DFT results

Crystal & Symmetry & System & Method & Remark & Result & expt. \\
\hline
tetragonal Ca$_{2}$AlNbO$_{6}$ & I4/m, #87 & - & optPBE-vdW & - & mean electron effective mass 1.47 electron masses & - \\
orthorhombic Ta$_{3}$Mo & Immm, #71 & - & RPA@r²SCAN & - & formation energy -0.10 eV per atom & - \\
Co3Al2B2 & Cmmm & - & DFT-HSE06 & - & volume 9.4 Å³ per atom & - \\
monoclinic In$_{3}$Ga$_{4}$PAs$_{6}$ & Cm, #8 & - & DFT-PBEsol & - & lowest optical phonon at the zone centre (negative if imaginary) 45.67 cm⁻¹ & - \\
Nb3Mo3Al2 & Pmm2 & - & DFT-PBEsol & - & electron-phonon coupling constant λ 0.815; electrons' mean free path at 300 K 1.654 nm & - \\
orthorhombic Sc$_{4}$PSb$_{3}$ & Cmmm, #65 & - & DFT-PBEsol & - & elastic Debye temperature 329.2 K & - \\
rhombohedral CdAl$_{4}$Sb$_{4}$Te & R3m, #160 & - & DFT-PBEsol & - & lowest optical phonon at the zone centre (negative if imaginary) 27.98 cm⁻¹ & - \\
rhombohedral Mg$_{4}$HgS$_{2}$Se$_{3}$ & R3m, #160 & +1.2% shear strain between [11-20] and [0001] & optB88-vdW & - & calculated band gap 0.79 eV & - \\
Cu3Au-type Pt$_{3}$Ni & - & +4.5% shear strain between [110] and [001] & MEAM (force field) & - & lowest optical phonon at the zone centre (negative if imaginary) 120.2 cm⁻¹ & - \\
tetragonal Mg$_{2}$CdZnO$_{4}$ & P$\bar{4}$m2, #115 & at 2 GPa & WC & - & calculated smallest direct gap 1.322 eV & - \\
Mo8SiGe3 & P422 & - & DFT-r2SCAN & - & density 9.306 g/cm³; mean distance to the nearest neighbour 2.547 Å; lattice constant a 6.005 Å; lattice constant c 5.016 Å; mean distance from Si to its 10 nearest neighbours 2.565 Å; mean distance from Ge to its 10 nearest neighbours 2.592 Å & - \\
2H-tin disulfide & - & - & rev-vdW-DF2 & - & mean lattice thermal conductivity at 300 K 9.503 W/(m K); lattice thermal conductivity across the c axis at 300 K 13.18 W/(m K); mean lattice thermal conductivity at 300 K with a single isotope of each element 9.689 W/(m K) & SnS2 (P-3m1): thermal conductivity 3.45 W/(m K) (nanostructure, 16 nm, in the basal plane, 295 K, microfabricated thermoelectric measurement platform) \\
rhombohedral BaBi$_{2}$O$_{4}$ & R$\bar{3}$m, #166 & - & revM06 & - & calculated band gap 4.65 eV & - \\
tetragonal Ti$_{2}$ZnPb & P4/mmm, #123 & on the lattice of Ti2ZnGa & PET-MAD-S 1.6 (machine-learned potential) & without LO-TO splitting & highest zone-center phonon frequency 346 cm⁻¹ & - \\
tetragonal Cu$_{2}$HgTiS$_{4}$ & I$\bar{4}$2m, #121 & - & DD-RSH-CAM+SOC & - & calculated smallest direct gap 1.835 eV & - \\
orthorhombic PdAgO$_{2}$ & Pmmm, #47 & - & DFT-HSE06 & - & volume 13.6 Å³ per atom & - \\
monoclinic In$_{3}$Al$_{4}$SbAs$_{6}$ & Cm, #8 & - & PBEsol+D3 & doubtful: the gap is so narrow that the bands may be inverted & mean electron effective mass 0.05 electron masses & - \\
beta-MoB2 & R-3m & at 10 GPa & DFT-PBEsol & without LO-TO splitting & highest zone-center phonon frequency 970 cm⁻¹ & - \\
trigonal Ca$_{2}$CdO$_{3}$ & P$\bar{3}$m1, #164 & on the lattice of Ca2MgO3 & AK13 & - & mean electronic relative permittivity 3.781; long-wavelength refractive index (mean over directions) 1.944; birefringence (extraordinary less ordinary index) -0.012 & - \\
V3B4 & Immm & +2% uniaxial strain along [100], other dimensions held & DFT-r2SCAN & - & mean distance to the nearest neighbour 1.961 Å; shortest distance from V to its first shell of neighbours 2.203 Å; longest distance from V to its first shell of neighbours 2.347 Å & - \\
trigonal Nb$_{2}$TiSiC$_{4}$ & P3m1, #156 & +3% shear strain between [1-100] and [0001] & PET-OMat-S (machine-learned potential) & - & energy relative to the unstrained cell 1.896 meV/atom; shear stress 1.502 GPa & - \\
rhombohedral Na$_{2}$CoSnI$_{6}$ & R3, #146 & - & DFT-r2SCAN & doubtful & hole mass (harmonic mean over directions) 0.695 m_e; shear modulus (Hill average) 7.51 GPa; Young's modulus (Hill average) 19.89 GPa; elastic constant C11 30.16 GPa; elastic constant C12 13.83 GPa; elastic constant C13 13.62 GPa & - \\
hexagonal gadolinia & - & -3.6% biaxial strain in the (10-10) plane, other dimensions held & DFT-HSE06 & without LO-TO splitting & highest zone-center phonon frequency 525 cm⁻¹ & unstrained Gd2O3 (Ia-3): highest zone-centre phonon 569 cm⁻¹ (powder, Raman) \\
tetragonal Na$_{2}$LiTaS$_{4}$ & P$\bar{4}$2m, #111 & +2% uniaxial strain along [100] & DFT-r2SCAN & - & lowest optical phonon at the zone centre (negative if imaginary) 46.34 cm⁻¹ & - \\
Ag$_2$BeBr$_4$ & I$\bar{4}$2m, tetragonal & - & DFT-r2SCAN & without LO-TO splitting & highest zone-center phonon frequency 470 cm⁻¹ & - \\
cubic V$_{2}$MoCr & F$\bar{4}$3m, #216 & - & MS2 & - & density of states within about 0.2 eV of the Fermi level 0.928 states/eV per atom; mean Fermi velocity 4.672 10⁵ m/s & - \\
monoclinic Hg$_{2}$Pb$_{2}$AsP$_{2}$Sb & C2, #5 & on the lattice of Cd2Pb2AsP2Sb & DFT-HSE06 & - & calculated band gap 0.00 eV & - \\
trigonal TiWS$_{2}$Te$_{2}$ & P3m1, #156 & - & r²SCAN+rVV10+SOC & - & density of states within about 0.2 eV of the Fermi level 0.287 states/eV per atom & - \\
rhombohedral Ta$_{5}$Si & R$\bar{3}$m, #166 & - & vdW-DF2 & - & volume 18.7 Å³ per atom & - \\
Rb2MnCl4 & I4/mmm & - & DFT-HSE06 & - & largest spin moment on one atom 4.591 μB & ordered moment 4.4 μB (tetragonal, for Mn, 4.2 K) \\
LiRbS & P42/mmc & - & DFT-r2SCAN & - & calculated band gap 2.05 eV & - \\
rhombohedral Ga$_{3}$AlAs$_{2}$Sb$_{2}$ & R3m, #160 & +2% uniaxial strain along [1-100] & MACE-MPA-0 (machine-learned potential) & - & energy relative to the unstrained cell 2.243 meV/atom; uniaxial stress, positive in tension 1.356 GPa & - \\